Formula & Symmetry & Case & Functional & Result & measured \\
\hline
CaHgGe & P6_3/mmc, No. 194 & - & PET-OMat-S (machine-learned potential) & shear modulus (Hill average) 23.46 GPa; Young's modulus (Hill average) 59.14 GPa; elastic constant C11 90.29 GPa; elastic constant C12 42.92 GPa; elastic constant C13 24.21 GPa; elastic constant C33 42.75 GPa & - \\
Zr2Hf2C3N & R-3m, No. 166 & - & SevenNet-l3i5 (machine-learned potential) & shear modulus (Hill average) 138.8 GPa; Young's modulus (Hill average) 347.0 GPa; elastic constant C11 419.1 GPa; elastic constant C12 143.8 GPa; elastic constant C13 140.9 GPa; elastic constant C33 395.6 GPa & - \\
Pd5Au & P4/mmm, No. 123 & - & EAM (force field) & shear modulus (Hill average) 43.93 GPa; Young's modulus (Hill average) 122.2 GPa; elastic constant C11 258.8 GPa; elastic constant C12 131.5 GPa; elastic constant C13 170.6 GPa; elastic constant C33 220.1 GPa & - \\
Cu2SnS2Te & Imm2 & - & PET-OMat-S (machine-learned potential) & shear modulus (Hill average) 23.50 GPa; Young's modulus (Hill average) 61.98 GPa; Poisson's ratio (Hill average) 0.319; longitudinal speed of sound in a polycrystal 4.103 km/s; transverse speed of sound in a polycrystal 2.116 km/s; elastic Debye temperature 247.8 K & - \\
Cd2Zn4SSe5 & Cm, No. 8 & - & Stillinger-Weber (force field) & shear modulus (Hill average) 31.18 GPa; Young's modulus (Hill average) 80.43 GPa; Poisson's ratio (Hill average) 0.290; longitudinal speed of sound in a polycrystal 4.461 km/s; transverse speed of sound in a polycrystal 2.426 km/s; elastic Debye temperature 279.9 K & - \\
Hf2Ni3CuAl2 & P3m1, No. 156 & - & SevenNet-0 (machine-learned potential) & shear modulus (Hill average) 36.77 GPa; Young's modulus (Hill average) 102.1 GPa; elastic constant C11 207.9 GPa; elastic constant C12 136.0 GPa; elastic constant C13 119.4 GPa; elastic constant C33 211.0 GPa & - \\
NbO2 & I41/amd & - & PET-OMat-S (machine-learned potential) & shear modulus (Hill average) 65.20 GPa; Young's modulus (Hill average) 174.0 GPa; energy relative to the I41/a structure 38.62 meV/atom; Poisson's ratio (Hill average) 0.334; longitudinal speed of sound in a polycrystal 6.841 km/s; transverse speed of sound in a polycrystal 3.414 km/s & NbO2 (tetragonal, I41/a): shear modulus 97.7 GPa (298 K, Hill average from single-crystal constants, ultrasonic pulse), Poisson's ratio 0.318 (298 K, Hill average from single-crystal constants, ultrasonic pulse), longitudinal speed of sound 7.832 km/s (296 K, Hill average from single-crystal constants, ultrasonic pulse), transverse speed of sound 4.069 km/s (298 K, Hill average from single-crystal constants, ultrasonic pulse) \\
Sc2SSe2 & Immm, No. 71 & - & PET-OMat-S (machine-learned potential) & shear modulus (Hill average) 32.41 GPa; Young's modulus (Hill average) 80.95 GPa; Poisson's ratio (Hill average) 0.249; longitudinal speed of sound in a polycrystal 4.951 km/s; transverse speed of sound in a polycrystal 2.863 km/s; elastic Debye temperature 330.3 K & - \\
SrPb2N2 & P-3m1, No. 164 & - & PET-MAD-S 1.6 (machine-learned potential) & shear modulus (Hill average) 17.47 GPa; Young's modulus (Hill average) 44.16 GPa; elastic constant C11 118.9 GPa; elastic constant C12 40.90 GPa; elastic constant C13 8.37 GPa; elastic constant C33 23.22 GPa & - \\
GdCuO2 & R-3m, No. 166 & - & SOGGA11 & shear modulus (Hill average) 31.47 GPa; Young's modulus (Hill average) 85.35 GPa; elastic constant C11 148.3 GPa; elastic constant C12 55.88 GPa; elastic constant C13 70.63 GPa; elastic constant C33 219.7 GPa & - \\
Ta3Co7MoAl & P3m1, No. 156 & - & EAM (force field) & shear modulus (Hill average) 46.94 GPa; Young's modulus (Hill average) 128.5 GPa; elastic constant C11 251.4 GPa; elastic constant C12 128.3 GPa; elastic constant C13 120.1 GPa; elastic constant C33 231.4 GPa & - \\
Fe7Ni & I4/mmm, No. 139 & - & DFT-PBEsol & shear modulus (Hill average) 88.44 GPa; Young's modulus (Hill average) 225.5 GPa; elastic constant C11 304.9 GPa; elastic constant C12 70.23 GPa; elastic constant C13 128.9 GPa; elastic constant C33 236.2 GPa & - \\
Ba4Au2BiP & Pmmm, No. 47 & - & DFT-r2SCAN & shear modulus (Hill average) 20.30 GPa; Young's modulus (Hill average) 51.42 GPa; Poisson's ratio (Hill average) 0.266; longitudinal speed of sound in a polycrystal 2.939 km/s; transverse speed of sound in a polycrystal 1.658 km/s & - \\
Cs2NaScCl6 double perovskite & Fm-3m, No. 225 & in the Cs2NaTbCl6 lattice & PET-OMat-S (machine-learned potential) & shear modulus (Hill average) 7.25 GPa; Young's modulus (Hill average) 18.13 GPa; elastic constant C11 20.43 GPa; elastic constant C12 7.95 GPa; elastic constant C44 8.01 GPa; Poisson's ratio (Hill average) 0.251 & - \\
WNi4Al3 & I4/mmm, No. 139 & - & PET-OMat-S (machine-learned potential) & shear modulus (Hill average) 68.77 GPa; Young's modulus (Hill average) 182.3 GPa; elastic constant C11 307.7 GPa; elastic constant C12 62.24 GPa; elastic constant C13 149.1 GPa; elastic constant C33 233.7 GPa & - \\
Co6NiTa2Sn2 & P3m1, No. 156 & - & MACE-MPA-0 (machine-learned potential) & shear modulus (Hill average) 31.31 GPa; Young's modulus (Hill average) 88.88 GPa; elastic constant C11 246.0 GPa; elastic constant C12 194.6 GPa; elastic constant C13 119.0 GPa; elastic constant C33 292.8 GPa & - \\
W4Ni3 & P6/mmm, No. 191 & - & MACE-MPA-0 (machine-learned potential) & shear modulus (Hill average) 105.8 GPa; Young's modulus (Hill average) 281.7 GPa; elastic constant C11 424.4 GPa; elastic constant C12 196.5 GPa; elastic constant C13 185.5 GPa; elastic constant C33 531.8 GPa & - \\
rock-salt HfN & Fm-3m & - & CHGNet 0.3.0 (machine-learned potential) & shear modulus (Hill average) 45.01 GPa; Young's modulus (Hill average) 127.3 GPa; elastic constant C11 324.8 GPa; elastic constant C12 210.0 GPa; elastic constant C44 38.22 GPa; Poisson's ratio (Hill average) 0.414 & shear modulus 174 GPa (rock salt), Young's modulus 411 GPa (rock salt), C11 679 GPa (rock salt), C12 119 GPa (295 K, neutron scattering), C44 150 GPa (295 K, neutron scattering), Poisson's ratio 0.25 (cubic) \\
LiRuSe3 & R-3, No. 148 & - & SevenNet-l3i5 (machine-learned potential) & shear modulus (Hill average) 12.13 GPa; Young's modulus (Hill average) 33.92 GPa; elastic constant C11 92.69 GPa; elastic constant C12 50.87 GPa; elastic constant C13 43.08 GPa; elastic constant C33 59.60 GPa & - \\
Cs6H2ClF3 & Cm, No. 8 & - & DFT-PBEsol & shear modulus (Hill average) 8.18 GPa; Young's modulus (Hill average) 20.91 GPa; Poisson's ratio (Hill average) 0.279; longitudinal speed of sound in a polycrystal 2.543 km/s; transverse speed of sound in a polycrystal 1.409 km/s & - \\
Ag5Pt5Sn2 & Pmmm, No. 47 & - & SevenNet-0 (machine-learned potential) & shear modulus (Hill average) 20.27 GPa; Young's modulus (Hill average) 57.58 GPa; Poisson's ratio (Hill average) 0.420; longitudinal speed of sound in a polycrystal 3.265 km/s; transverse speed of sound in a polycrystal 1.212 km/s; elastic Debye temperature 157.6 K & - \\
Fe2NiZnC & P4/mmm, No. 123 & - & PET-OMat-S (machine-learned potential) & shear modulus (Hill average) 86.23 GPa; Young's modulus (Hill average) 224.9 GPa; elastic constant C11 388.9 GPa; elastic constant C12 123.7 GPa; elastic constant C13 89.96 GPa; elastic constant C33 343.1 GPa & - \\
CsNa2Au3Sb2 & R-3m, No. 166 & - & DFT-PBEsol & shear modulus (Hill average) 14.09 GPa; Young's modulus (Hill average) 35.90 GPa; elastic constant C11 46.23 GPa; elastic constant C12 23.58 GPa; elastic constant C13 19.53 GPa; elastic constant C33 29.40 GPa & - \\
Mg4Nb2S9 & P6_3/m, No. 176 & - & MACE-MPA-0+D3(BJ) (machine-learned potential) & shear modulus (Hill average) 25.74 GPa; Young's modulus (Hill average) 68.93 GPa; elastic constant C11 127.8 GPa; elastic constant C12 70.14 GPa; elastic constant C13 41.88 GPa; elastic constant C33 95.66 GPa & - \\